First-principles data

HSE06@PBE run on rhombohedral CdCl2 (cadmium chloride) (R-3m), free-standing 2D crystal, layer count 1 finished: theoretical energy band gap = 5.31 eV [measured: bulk CdCl2 (R-3m): band gap 6.4 eV (single crystal, near-normal-incidence reflectance)]
PBE0@PBE run on rhombohedral AlGaN2 (R3m), (11-20) surface, thickness t = 4.7 Å finished: theoretical energy band gap = 3.34 eV
revPBE run on tetragonal hafnium oxide, (100) surface, thickness t = 7.1 Å finished: theoretical energy band gap = 3.92 eV [measured: bulk HfO2 (phase not stated): band gap 5.65 eV (300 K)]
BLYP run on θ-alumina (C2/m) finished: theoretical energy band gap = 4.57 eV [measured: band gap 7.4 eV (θ)]
MS2 run on orthorhombic GeSiO4 (Cmmm), (010) surface, thickness t = 6.1 Å finished: theoretical energy band gap = 2.98 eV
optB88-vdW run on cubic NiW3 (Pm-3m), (111) surface, thickness t = 11.2 Å finished: theoretical energy band gap = 0.00 eV
DFT (r2SCAN) run on cubic Yb4Se3S (Pm-3m) finished: theoretical energy band gap = 0.00 eV
DFT (LDA) run on trigonal PtS2 (platinum disulfide) (P-3m1), free-standing 2D crystal, 3 monolayers finished: theoretical energy band gap = 0.46 eV [measured: PtS2 (1T layered, P-3m1): band gap 1.03 eV (few layers, film, 3.8 nm, 77 K, STS)]
DFT-PBEsol run on FeBiI (Pmn21), (100) surface, 9.3 Å film finished: theoretical energy band gap = 0.00 eV
DFT (r2SCAN) run on monoclinic ZnMgSi2N4 (Pc) finished: theoretical energy band gap = 4.09 eV
DFT-PBEsol run on Si2CGe (Pmn21), (100) surface, 10.1 Å film finished: theoretical energy band gap = 0.28 eV
PBE+D3(BJ) run on cubic ZnLi (Pm-3m) finished: theoretical energy band gap = 0.00 eV